Calculated properties

* CsTlIn2Br4 (space group P2/m): DFT (r2SCAN) density 4.637 g/cm³, mean distance to the nearest neighbour 3.356 Å, lattice constant a 8.332 Å, lattice constant b 4.834 Å, lattice constant c 8.365 Å, β of the conventional cell 109.6 °
* Mg$_6$Zr$_2$NbPb$_3$ (space group #12): DFT (r2SCAN) density 6.729 g/cm³, mean distance to the nearest neighbour 3.073 Å, lattice constant a 10.88 Å, lattice constant b 6.186 Å, lattice constant c 7.647 Å, β of the conventional cell 91.22 °
* CsGeSb (space group #156): DFT (r2SCAN) density 4.987 g/cm³, mean distance to the nearest neighbour 3.054 Å, lattice constant a 4.284 Å, lattice constant c 6.858 Å, mean distance from the Cs site to its 6 nearest neighbours 3.739 Å
* Y$_3$Ru$_2$Cd (space group #123): DFT (PBEsol) density 7.651 g/cm³, mean distance to the nearest neighbour 2.948 Å, lattice constant a 3.397 Å, lattice constant c 10.94 Å, mean distance from the Cd site to its 14 nearest neighbours 3.354 Å
* Mg$_4$ZrAg (space group #123): DFT (PBEsol) density 4.025 g/cm³, mean distance to the nearest neighbour 2.955 Å, lattice constant a 3.250 Å, lattice constant c 11.57 Å, mean distance from the Zr site to its 12 nearest neighbours 3.149 Å
* C49-TiSi$_2$: DFT (r2SCAN) density 4.066 g/cm³, mean distance to the nearest neighbour 2.489 Å, lattice constant a 3.529 Å, lattice constant b 13.51 Å, lattice constant c 3.564 Å, mean distance from the Ti site to its 10 nearest neighbours 2.658 Å [experimental value: density 3.9 g/cm³ (C49); TiSi2 (Cmcm): a = 3.55, b = 13.49, c = 3.55 Å (film, X-ray diffraction, on the paper's own axes)]
* Pt$_4$Ni$_6$LiAu (space group #139): DFT (PBEsol) density 14.55 g/cm³, mean distance to the nearest neighbour 2.594 Å, lattice constant a 3.753 Å, lattice constant c 21.65 Å, mean distance from the Ni site to its 12 nearest neighbours 2.620 Å
* TaCu$_2$ (space group #139): DFT (r2SCAN) density 12.46 g/cm³, mean distance to the nearest neighbour 2.568 Å, lattice constant a 2.773 Å, lattice constant c 10.68 Å, mean distance from the Ta site to its 12 nearest neighbours 2.747 Å
* Nb$_4$InC$_2$S (space group #187): DFT (r2SCAN) density 7.600 g/cm³, mean distance to the nearest neighbour 2.349 Å, lattice constant a 3.252 Å, lattice constant c 12.95 Å, mean distance from the S site to its 6 nearest neighbours 2.589 Å
* SrGa2Po4 (space group I422): DFT (r2SCAN) density 6.997 g/cm³, mean distance to the nearest neighbour 2.868 Å, lattice constant a 8.550 Å, lattice constant c 6.902 Å, mean distance from Ga to its 4 nearest neighbours 2.747 Å
* In$_6$PSb$_5$ (space group #156): DFT (r2SCAN) density 5.472 g/cm³, mean distance to the nearest neighbour 2.764 Å, lattice constant a 4.550 Å, lattice constant c 22.49 Å, mean distance from the In site to its 4 nearest neighbours 2.796 Å
* BeMgZn$_2$S$_4$ (space group #111): DFT (r2SCAN) density 3.210 g/cm³, mean distance to the nearest neighbour 2.232 Å, lattice constant a 5.361 Å, lattice constant c 5.261 Å, mean distance from Zn to its 4 nearest neighbours 2.341 Å, mean distance from Mg to its 4 nearest neighbours 2.409 Å
* Ca$_4$Po$_3$Te (space group #221), +2.4% biaxial strain parallel to (001): DFT (r2SCAN) density 5.318 g/cm³, mean distance to the nearest neighbour 3.224 Å, shortest distance from Ca to its first shell of neighbours 3.224 Å, longest distance from Ca to its first shell of neighbours 3.328 Å, strain normal to the (001) plane -0.783 %
* ordered Ti$_{0.8}$Zr$_{0.2}$ (space group #87): DFT (r2SCAN) density 5.078 g/cm³, mean distance to the nearest neighbour 2.863 Å, lattice constant a 6.643 Å, lattice constant c 4.189 Å, mean distance from the Ti site to its 12 nearest neighbours 2.963 Å
* TaVSn (space group Imma): DFT (r2SCAN) density 11.14 g/cm³, mean distance to the nearest neighbour 2.708 Å, lattice constant a 5.096 Å, lattice constant b 5.647 Å, lattice constant c 7.268 Å, mean distance from the Sn site to its 6 nearest neighbours 2.694 Å
* CdMgZnSSe$_2$ (space group #9): hybrid DFT (HSE06) density 4.361 g/cm³, mean distance to the nearest neighbour 2.443 Å, lattice constant a 7.160 Å, lattice constant b 12.36 Å, lattice constant c 7.151 Å, β of the conventional cell 109.3 °